In₁₂Pd₇Sr₂ (P6̄, No. 174) by DFT (r2SCAN) => mean atomic volume 21.6 A^3/atom
C₁₇H₁₇N₃O₂S (P2₁, No. 4) by r2SCAN+rVV10 => mean atomic volume 10.2 A^3/atom
KCs₂BO₃ (C2, No. 5) by DFT (r2SCAN) => mean atomic volume 21.1 A^3/atom
La3BiCu2O8 (P4mm) by DFT (r2SCAN) => mean atomic volume 14.2 A^3/atom
Pd₃CoY₄ (Pmm2, No. 25) by DFT (r2SCAN) => mean atomic volume 21.9 A^3/atom
Mn3Ga (P4mm) by DFT (r2SCAN) => mean atomic volume 14.2 A^3/atom
Ti₅Na₈O₁₄ (P1̄, No. 2) by DFT (r2SCAN) => mean atomic volume 11.6 A^3/atom
ZnAgCa₆ (I4/mmm, No. 139) by DFT (r2SCAN) => mean atomic volume 33.6 A^3/atom
In₃RuNb₁₂ (Pmmm, No. 47) by DFT (r2SCAN) => mean atomic volume 18.2 A^3/atom
Sn4PSe3 (P2/c) by r2SCAN+rVV10 => mean atomic volume 25.2 A^3/atom
HfAg₂NaF₈ (P2/m, No. 10) by r2SCAN+rVV10 => mean atomic volume 15.0 A^3/atom
ordered Rb₀.₅K₁.₅AuSb (Pm, No. 6) by r2SCAN+rVV10 => mean atomic volume 33.8 A^3/atom
Pd3CuS (P21) by DFT (r2SCAN) => mean atomic volume 14.9 A^3/atom
UTlF₅ (P2₁/c, No. 14) by r2SCAN+U => mean atomic volume 16.4 A^3/atom [expt.: volume 16.48 Å³/atom (diffraction)]
Ga₃Cu₄MgCa₂ (P4̄m2, No. 115) by DFT (r2SCAN) => mean atomic volume 18.1 A^3/atom
FeK₂Se₂ (Ibam, No. 72) by r2SCAN+rVV10 => mean atomic volume 28.3 A^3/atom
C₇H₁₀N₆O₈ (C2/c, No. 15) by r2SCAN+rVV10 => mean atomic volume 8.7 A^3/atom
C₁₅H₁₃FN₂S (P1̄, No. 2) by r2SCAN+rVV10 => mean atomic volume 9.6 A^3/atom
TiLaCsO₄ (P2₁/m, No. 11) by DFT (r2SCAN) => mean atomic volume 20.8 A^3/atom
WHfK₂O₆ (Fm3̄m, No. 225) by DFT (r2SCAN) => mean atomic volume 12.9 A^3/atom
NbLaBa₂O₆ (I4/m, No. 87) by DFT (r2SCAN) => mean atomic volume 16.2 A^3/atom [expt.: NbLaBa2O6 (C2/m): volume 16.10 Å³/atom (diffraction)]
Rb2CuZnF6 (P4/mmm) by DFT (r2SCAN) => mean atomic volume 13.7 A^3/atom
Co₂SrBr₆ (C2/c, No. 15) by r2SCAN+U+rVV10 => mean atomic volume 30.4 A^3/atom
Ba3CuPaS6 (Cc) by r2SCAN+rVV10 => mean atomic volume 27.5 A^3/atom
RhLaGeO (P4/nmm, No. 129) by DFT (r2SCAN) => mean atomic volume 18.5 A^3/atom
RhYSr₂O₆ (P2₁/c, No. 14) by DFT (r2SCAN) => mean atomic volume 13.6 A^3/atom
GeAs₃ (R3̄m, No. 166) by r2SCAN+rVV10 => mean atomic volume 21.4 A^3/atom
Pt₄RhNi₃ (I4/mmm, No. 139) by DFT (r2SCAN) => mean atomic volume 13.5 A^3/atom
TlAgPu2Cl8 (P2/m) by r2SCAN+rVV10 => mean atomic volume 29.6 A^3/atom
ZnCo₄Zr₅ (P4/mmm, No. 123) by DFT (r2SCAN) => mean atomic volume 16.9 A^3/atom
Ga₆V₅Ta₅ (Pm, No. 6) by DFT (r2SCAN) => mean atomic volume 15.2 A^3/atom
GaY₄N₂S (P6̄m2, No. 187) by DFT (r2SCAN) => mean atomic volume 18.9 A^3/atom